DFT results

Calculations on BaRh₃Ge₂ (Imma) with r2SCAN yield an atomic volume of 18.2 A^3/atom. With r²SCAN+rVV10, we obtain for Na₃Y(CO₃)₃ (Ama2) an atomic volume of 11.6 A^3/atom. In experiments on it, the volume is 11.75 Å³/atom (293 K, diffraction).